Computed values

Q: What does rev-vdW-DF2 give for Ge2 Te3 (space group R-3m)?
A: The calculated E_gap is 0.00 eV.

As measured, AlN (F-43m) has a smallest direct gap of 5.93 eV (film, spectroscopic ellipsometry). As measured, AlN (P63mc) has a density of 3.2 g/cm³ (theoretical density).
Task: estimate the HSEsol result for AlN (space group P6cc).
Answer: calculated direct band gap 4.59 eV, crystal density 2.68 g/cc and ΔE vs. competing phases 215 meV per atom

Task: estimate the HSE06 hybrid DFT result for In2 O7 Zn4 (space group P63/mmc).
Answer: HSE06 Fermi surface complexity factor for electrons 0.9, HSE06 electron effective mass along the lightest direction 0.27 m0, me* (HSE06, heaviest direction) 0.31 m0, minimum vertical separation between the two lowest conduction bands near the CBM (HSE06) 0.07 eV, assured Nv*K* for electrons (HSE06) 0.9 and assured electron density-of-states effective mass (HSE06) 0.27 m0

Task: estimate the r2SCAN meta-GGA result for Be1 Pt1 Si1 (space group Pnma).
Answer: G 46 GPa and Young's modulus 126 GPa

Task: estimate the r2SCAN meta-GGA result for the N1 Sc3 Sn1 (110) surface (space group Pm-3m).
Answer: surface energy σ 1.53 J m-2

Q: What does TASK give for open-framework Si (Si24)?
A: The calculated difference between the minimum direct gap and the fundamental gap with the TASK functional is 0.09 eV.

Task: estimate the r2SCAN meta-GGA result for the Pb1 Sc3 Te6 (201) surface (space group C2/m).
Answer: ionisation energy 5.43 eV

Q: What does r2SCAN+U give for NiCoO2 (space group R-3m)?
A: The K0 is 203 GPa.

Q: What does HSE06 hybrid DFT give for AgBS2 (space group R3c)?
A: The calculated E_gap is 2.79 eV.

Q: What does HSE06 hybrid DFT give for Au3 Gd1 O6 (space group I41/a) (remark: the magnetic order is undecided)?
A: The total magnetic moment per atom is 0.70 Bohr magnetons per atom.

Q: What does r2SCAN meta-GGA give for the double perovskite Sr2AlSbO6 (100) surface?
A: The surface energy σ is 1.41 J m-2.

Task: estimate the r2SCAN+U result for Cu1 Na2 O4 Ti1 (space group P-1).
Answer: V/N 10.6 Å³ per atom

Task: estimate the r2SCAN meta-GGA result for the Au5 Li3 S4 (10-11) surface (space group R-3m).
Answer: surface energy σ 0.31 J m-2

In experiments on In0.25Ga0.75N (alloy, P63mc), the thermal conductivity is 2.8 W/(m K) (film, 608 nm, 295 K, time-domain thermoreflectance).
Task: estimate the r2SCAN meta-GGA result for ordered In0.25Ga0.75N (space group P63mc) (temperature: 300).
Answer: κL along c at room temperature (r2SCAN-BTE) 88.00 W/m-K

Q: What does r2SCAN+rVV10 give for In4BiTe2 (space group I41/amd)?
A: The median-to-maximum ratio of the plasma frequencies along the three principal axes is 1, the planar-surface αs is 41 %, the visible light transmittance of a film 200 nm thick is 0.00 %, the quasi-static Q_LSPR (−ε1/ε2) at 555 nm is 0.11, the reflectance at 555 nm is 57 % and the reflectivity difference ΔR between polarisations at λ = 555 nm is 5 points.

Q: What does r2SCAN meta-GGA give for C4 O1 Ti5 (space group I4/m)?
A: The crystal density is 5.01 g/cc, the ΔE vs. competing phases is 1 meV per atom, the crystal binding energy relative to isolated atoms is 7.08 eV atom⁻¹ and the DOS at EF is 0.28 per eV per atom.